Calculated properties

According to DFT (PBEsol), BaGeAs2O8 (C2/m, monoclinic) (+1.6% equibiaxial strain in (001), other strain components zero) has an optical absorption threshold at 10 per micron of 4.201 eV, an optical reflectivity at a wavelength of 589 nm of 10.81 %, an index of refraction at 589 nm of 1.979, an absorption index k at 589 nm of 0.000, an index of refraction at 193 nm of 1.991 and an absorption index k at 193 nm of 0.591.
According to TASK, BaOsGeO6 (P312, trigonal) (remark: doubtful: the gap is so narrow that the bands may be inverted) has an average electron effective mass of 2.60 m₀.
At the DFT (PBEsol) level, Na2H4ScO4Cl (P4/nmm) shows an enthalpy of formation of -1.77 eV/atom.
According to DFT (r2SCAN), WFe2Ni5 (I4/mmm, tetragonal) (remark: without LO-TO splitting) has a highest phonon wavenumber at q = 0 (without LO–TO splitting) of 284 1/cm.
According to mTASK, C22H12O2 (P1) has a directionally averaged hole effective mass (harmonic mean) of 4.521 m₀.
According to DFT (r2SCAN), SrCd2N2 (P-3m1) has a compression modulus of 98 GPa.
According to MACE-MPA-0 (machine-learned potential), La2SmAg (I4/mmm, tetragonal) (remark: not the ground state) has a compression modulus of 37 GPa.
According to DFT (PBEsol), RbLi2BrCl2 (Immm, orthorhombic) has an enthalpy of formation of -1.85 eV/atom.
According to hybrid DFT (HSE06), Pb2Cd3SeTe4 (I4mm, tetragonal) (pressurized to 6 GPa) has a DOS within ~0.2 eV of EF of 0.119 states/eV per atom.
Experiment gives CuAlBr4 (P-42c) an optical gap of 4.39 eV (powder, diffuse reflectance onset). According to hybrid DFT (HSE06), CuAlBr4 (I-4, tetragonal) has a calculated electronic band gap of 4.18 eV.
Measurements on C8H22N2O20 (P-1) at ambient pressure find an optical gap of 4.01 eV. According to optB86b-vdW, C8H22N2O20 (P-1, triclinic) (pressurized to 1.5 GPa) (remark: doubtful: the cell's symmetry or starting geometry may have kept it from a lower structure) has a calculated electronic band gap of 3.13 eV.
At the hybrid DFT (HSE06) level, AuCuIn2Se2Te2 (C2) (on the lattice of AgCuIn2Se2Te2) shows a calculated Eg^dir of 0.260 eV.
At the SevenNet-0 (machine-learned potential) level, ZrMn6GaPb5 (P-6m2, hexagonal) (remark: not the ground state) shows an enthalpy of formation of 0.19 eV/atom.
According to PBEsol+DMFT, Zr3Co2Cu (P4/mmm) has a largest lasting magnetic moment of any d shell in the paramagnetic regime of 0.417 μ_B, a largest instantaneous d-shell magnetic moment of 1.495 μ_B and a m*/m_band of 1.401.
According to DFT (PBEsol), Ni3Sn-type Ni3In (-0.8% [0001] uniaxial strain) has a DOS within ~0.2 eV of EF of 1.095 states/eV per atom, a spin polarization near the Fermi level of -37.91 %, a maximum spin magnetic moment on a single atom of 0.175 μ_B, a strain energy of 0.496 meV/atom and a σ (uniaxial, tension positive) of -1.944 GPa.
At the DFT (PBEsol) level, Ca2Mo2NO5 (P4/mmm, tetragonal) (lattice parameters set to Sr2Mo2NO5 values) shows a DOS within ~0.2 eV of EF of 0.243 states/eV per atom.
According to DFT (r2SCAN), PbGe2SSe2 (Imm2, orthorhombic) has a longest center-to-vertex distance in the S coordination polyhedron of 2.954 Å.
According to DFT (PBEsol), Ti2FeIr2CuGa2 (P-4m2, tetragonal) has a DOS within ~0.2 eV of EF of 0.503 states/eV per atom, a spin polarization near the Fermi level of 23.36 % and a maximum spin magnetic moment on a single atom of 1.149 μ_B.
At the DFT (PBEsol) level, ZnGeO3 (R32) (on the lattice of NiGeO3) shows a compression modulus of 236 GPa.
According to hybrid DFT (HSE06), Ag3ClI2 (Imm2) has an enthalpy of formation of -0.52 eV/atom.
At the DFT (PBEsol) level, Ta2SnO6 (C2/c, monoclinic) (-3% equibiaxial strain in (010)) shows a calculated Eg^dir of 2.057 eV.
According to DFT (PBEsol), ordered Ta0.5Nb0.5Pt2 (P-3m1, trigonal) has a DOS within ~0.4 eV of EF of 1.036 states/eV per atom.
At the DFT (PBEsol) level, Cr3W (Immm, orthorhombic) shows a DOS within ~0.2 eV of EF of 0.702 states/eV per atom and a mean magnitude of the group velocity on the Fermi surface of 4.747 10⁵ m/s.
According to hybrid DFT (HSE06), ordered Mg0.5Cd0.5Te (Cm, monoclinic) (ordered Cm structure with 54% unlike-atom pairs) has a calculated electronic band gap of 2.28 eV.
At the MACE-MPA-0 (machine-learned potential) level, BaCo2Si (Pmmn) shows a cell volume per atom of 20.5 Å³ per atom.
According to WC, MgLa2ZrO6 (R-3, rhombohedral) has a directionally averaged hole effective mass (harmonic mean) of 1.115 m₀.
At the PET-OMAD-S+D3(BJ) (machine-learned potential) level, MgZn5S3Te3 (P3m1, trigonal) shows an enthalpy of formation of -0.64 eV/atom.
According to DFT (PBEsol), Ti6IrCu (Pm-3, cubic) has a DOS within ~0.2 eV of EF of 1.354 states/eV per atom.
According to DFT (r2SCAN), Hf2Ge (I4/mcm, tetragonal) (+1.5% [001] uniaxial strain) has a strain energy of 3.158 meV/atom and a σ (uniaxial, tension positive) of 3.469 GPa.
At the DFT (LDA) level, IrNiCoCu (P3m1, trigonal) shows a cell volume per atom of 11.6 Å³ per atom.
According to rVV10, C14H16Cl2N2O6 (P-1) (-2.4% biaxial strain in the (100) plane) has a strain energy of 1.022 meV/atom and a direction-averaged in-plane stress σip (positive for tension) of -0.740 GPa.
At the HSE03 level, Cu2Ag7 (P-31m, trigonal) shows a DOS within ~0.2 eV of EF of 0.219 states/eV per atom.